First-principles data

## TiHfCN (space group P4/mmm), (100) plane strained biaxially by -2.4%
PBEsol results
volume: 10.5 Å³/atom

## Ta4WN5 (space group P-6m2), uniaxial [0001] strain of -1%
PBEsol results
density of states within about 0.2 eV of the Fermi level: 0.229 states/eV per atom
energy relative to the unstrained cell: 2.384 meV/atom
uniaxial stress, positive in tension: -7.330 GPa

## CaMnO2 (space group C2/m)
BLYP results
net magnetic moment: 0.00 μB/atom

## wurtzite aluminum antimonide (space group P6_3mc)
r2SCAN+D3(BJ) results
remark: doubtful: it includes the strain energy of another functional's geometry
energy relative to the zinc blende structure: 8.42 meV/atom

## PbTiO2S (space group P4/mmm)
rev-vdW-DF2 results
calculated smallest direct gap: 0.237 eV

## Hf2Rh (space group I4/mcm), -1% biaxial strain in the (100) plane
r2SCAN results
volume: 19.2 Å³/atom

## ordered Sn0.125Si0.875C (space group P3m1), (0001) plane strained biaxially by +2.4%
HSEsol results
calculated smallest direct gap: 3.518 eV

## nitratine (sodium nitrate), under 6 GPa
HSE06@PBE results
calculated smallest direct gap: 5.519 eV

## Ca2Hf2SiCl5 (space group Immm)
PBEsol results
formation energy: -1.57 eV/atom

## cobalt phosphorus trisulfide (CoPS3), 2D form
PBE results
work function: 4.71 eV

## Heusler Ni2MnIn
PBEsol results
density of states within about 0.2 eV of the Fermi level: 0.695 states/eV per atom
mean Fermi velocity: 4.609 10⁵ m/s
spin polarisation near the Fermi level: -34.12 %
largest spin moment on one atom: 3.533 μB
expt.: ordered moment 3.7 μB (for Mn, 15 K, XMCD)

## ordered MgI1.25Br0.75, 2D form, ε_biax = +4.5% in plane
PBE results
mean distance to the nearest neighbour: 2.859 Å
height between the outermost atoms: 3.336 Å
shortest distance from Mg to its first shell of neighbours: 2.765 Å
longest distance from Mg to its first shell of neighbours: 2.993 Å

## Pb3SSe2 (space group P-3m1)
PBEsol results
lowest optical phonon at the zone centre (negative if imaginary): -89.92 cm⁻¹

## double perovskite Ba2ScNbO6
HSEsol results
calculated band gap: 4.07 eV

## FeCoPdAu (space group Pmmm)
EAM (force field) results
volume: 13.7 Å³/atom

## ordered Sn1.5Ge1.5N4 (space group Pm), (001) plane strained biaxially by -1.5%
PBEsol results
volume: 13.8 Å³/atom